Calculated properties

Sc2MoN2O2 in P-6m2, at 2.5 GPa
functional: DFT-PBE
volume: 12.1 Å³/atom

wurtzite AlN in P63mc, +2.4% shear strain between [0001] and [1-100]
functional: DFT-PBE
remark: without LO-TO splitting
top optical phonon: 708 cm-1
measured: AlN (F-43m): highest zone-centre phonon 646 cm⁻¹ (film, infrared spectroscopic ellipsometry)

Ni2GeSi in Pmn2_1, -2% strain applied along the [100] axis
functional: DFT-PBE
longest distance from Ge to its first shell of neighbours: 2.762 Å
mean transverse strain: 0.885 %

InGaAs2 in P3m1, (0001) biaxial strain, ε = +1.6%
functional: DFT-r2SCAN
lattice constant a: 4.217 Å
lattice constant c: 13.64 Å
density: 5.288 g/cm³
mean distance to the nearest neighbour: 2.533 Å
shortest distance from In to its first shell of neighbours: 2.612 Å
longest distance from In to its first shell of neighbours: 2.653 Å

Mg2MnV2O8 in C2/c
functional: DFT-r2SCAN
net moment: 0.39 μB/atom

MnCdTe2 in P-3m1
functional: RPBE
lowest optical phonon at the zone centre (negative if imaginary): 54.90 cm⁻¹

Nb2AsP in Pc, -0.5% strain applied along the [100] axis
functional: DFT-r2SCAN
lattice constant a: 4.784 Å
lattice constant b: 4.807 Å
lattice constant c: 6.283 Å
density: 7.250 g/cm³
mean distance to the nearest neighbour: 2.560 Å
shortest distance from As to its first shell of neighbours: 2.571 Å

Mo4SSe7 in Pm, (001) biaxial strain, ε = +0.75%
functional: rev-vdW-DF2
hole mass (harmonic mean over directions): 0.922 m_e
energy relative to the unstrained cell: 1.399 meV/atom
mean in-plane stress, positive in tension: 1.597 GPa

Pb2SSe in P2/m, (010) biaxial strain, ε = +1%
functional: DFT-PBEsol
lowest optical phonon at the zone centre (negative if imaginary): 24.17 cm⁻¹

VReSe4 in P-6m2, with the lattice vectors of WReSe4
functional: DFT (LDA)
net moment: 0.00 μB/atom

wurtzite gallium(III) arsenide in P6_3mc, (10-10) biaxial strain, ε = -1%
functional: GW (G₀W₀@PBE)
calculated band gap: 1.20 eV
measured: unstrained GaAs (phase not stated): band gap 1.4 eV (direct, absorption edge)

Ba3NbTi2O9 in P4/mmm
functional: DFT-PBE
remark: doubtful
density of states within about 0.4 eV of the Fermi level: 0.191 states/eV per atom

W3MoS8 in P-6m2
functional: PBE+D3(BJ)
calculated band gap: 0.83 eV
measured: Mo0.25W0.75S2 (alloy, P63/mmc): band gap 2.27 eV (1 layer, 300 K, scanning tunnelling spectroscopy)

Ba3HfTi2O9 in Amm2, -2.4% strain applied along the [001] axis
functional: DFT-PBEsol
volume: 13.1 Å³/atom

alpha-ZrSi in Pnma, -0.75% biaxial strain in the (010) plane
functional: DFT-PBE
lattice constant a: 6.965 Å
lattice constant b: 3.826 Å
lattice constant c: 5.282 Å
density: 5.630 g/cm³
mean distance to the nearest neighbour: 2.608 Å
shortest distance from Si to its first shell of neighbours: 2.477 Å
measured: ZrSi (Pnma): a = 6.968, b = 3.778, c = 5.291 Å (diffraction, on the paper's own axes); unstrained ZrSi (Pnma): density 5.6 g/cm³

Pb3HfNb2O9 in Cmmm
functional: DFT-PBE
lattice constant a: 5.808 Å
lattice constant b: 17.43 Å
lattice constant c: 4.106 Å
density: 9.029 g/cm³
mean distance to the nearest neighbour: 2.207 Å
shortest distance from Nb to its first shell of neighbours: 2.020 Å